Computed values

Q: What does GGA-PBEsol give for Cu4 Ti3 (I4/mmm, no. 139)?
A: The formation energy is -0.14 eV per atom.
As measured, it has a formation enthalpy of -68 kJ/mol (calorimetry).

Task: estimate the a calculation of effective masses (r2SCAN on HSE06's structure, without spin-orbit coupling) result for HfZr2N4 (Pnma).
Answer: electron mass in the lightest direction 0.71 mₑ, electron mass in the heaviest direction 6.51 mₑ, density-of-states mass of the electrons 3.66 mₑ, electrons' distance to the next band at their edge 0.13 eV, electrons' least distance to the next band, among the states near their edge 0.00 eV and distance from the electrons' edge to the other spin's 0.00 eV

Task: estimate the r²SCAN result for Cu1 In1 S1 Te1 (I2₁2₁2₁, no. 24).
Answer: formation energy -0.45 eV per atom

Q: What does r²SCAN give for the (212) surface of Ti2Ni2In (P42/mnm) (no spin)?
A: The work function is 4.19 eV.

Task: estimate the a fit to the RPA's screening (on r2SCAN's bands) result for Ag4 Cd1 S7 Si2 (Cc, no. 9).
Answer: inverse range of the screening 1.27 Å⁻¹

Q: What does r²SCAN give for the Ge4 Mn3 Ru1 Y2(104) surface (P4̄m2, no. 115)?
A: The surface energy is 1.31 J/m².

Q: What does r2SCAN+rVV10 give for BaC₂O₂N₄·3H₂O (P2₁/c, no. 14)?
A: The density is 2.71 g/cm³, the energy above competing phases is 157 meV/atom and the cohesive energy is 4.60 eV/atom.

Task: estimate the r2SCAN+rVV10 result for Eu2 Hg1 Li1 (P4/mmm, no. 123).
Answer: bulk modulus 25 GPa

Q: What does r²SCAN give for Sc5 Si4 (P4₁2₁2, no. 92)?
A: The shear modulus is 62 GPa and the Young's modulus is 154 GPa.

Task: estimate the r²SCAN result for L21 Ni₂HfGa.
Answer: bulk modulus 179 GPa

Q: What does r2SCAN+U give for zinc iron oxide (ZnFe₂O₄) (Imma, no. 74)?
A: The net magnetic moment is 0.00 μB per atom.

Q: What does r²SCAN give for AuSbO3 (C2/m)?
A: The shear modulus is 28 GPa and the Young's modulus is 74 GPa.

Task: estimate the r2SCAN+rVV10 result for ordered AgGaTe₁.₅Se₀.₅ (C2, no. 5).
Answer: formation energy -0.35 eV per atom

Q: What does DD-r2SCANH with spin-orbit coupling give for Ag2 Al1 B1 S4 (I4̄, no. 82)?
A: The calculated band gap is 3.69 eV.

Q: What does GGA-PBEsol give for the Ag9 Sr1 Zn2(310) surface (I4₁/amd, no. 141)?
A: The surface energy is 0.98 J/m².

Q: What does the study of a defect (r2SCAN, against HSE06's band edges) give for interstitial Na in SrAl2O4 (P21)?
A: The defect's formation energy in mid-gap, under the growth that favours it is -1.10 eV and the interstitial's formation energy in mid-gap, from its element is -1.10 eV.

Task: estimate the r2SCAN+rVV10 result for rock-salt RbBr (Fm-3m).
Answer: shear modulus 7 GPa and Young's modulus 19 GPa
Measurements on RbBr (Fm-3m) find a shear modulus of 6.5 GPa (polycrystal, 298 K) and a Young's modulus of 16.71 GPa (NaCl structure, polycrystal, 298 K, Voigt-Reuss-Hill average of single-crystal constants, from single-crystal elastic constants).

Q: What does r2SCAN+rVV10 give for a neutral vacancy on the Se sublattice in Mg1 Se3 Zn2 (Cc, no. 9)?
A: The change of the net moment by a vacancy is 0.00 μB.

Task: estimate the r²SCAN result for L12 AgAu₃ (Pm3̄m, no. 221).
Answer: bulk modulus 140 GPa

Task: estimate the r²SCAN result for Al1 Ga3 Ti5 (P6₃/mcm, no. 193) (remark: the magnetic order is undecided).
Answer: net magnetic moment 0.00 μB per atom

Task: estimate the r2SCAN, against HSE06's band edges result for Tl on the Mg site in Ca2 Mg1 O3 (P3̄m1, no. 164).
Answer: defect's donor level, below the conduction-band bottom 2.24 eV, defect's acceptor level, above the valence-band top 3.64 eV and defect's deepest level, from the nearer band edge 2.24 eV

Task: estimate the r²SCAN result for Bi2 Cs2 O5 (Imma, no. 74).
Answer: bulk modulus 66 GPa

Q: What does r²SCAN give for a neutral vacancy on the N sublattice in lithium nitridoferrate(III) (Li₃FeN₂) (Ibam, no. 72) (N-rich)?
A: The formation energy is 3.01 eV.

Task: estimate the HSE06+D3 result for Ga2 Mg2 Se5 (P3̄m1, no. 164).
Answer: net magnetic moment 0.00 μB per atom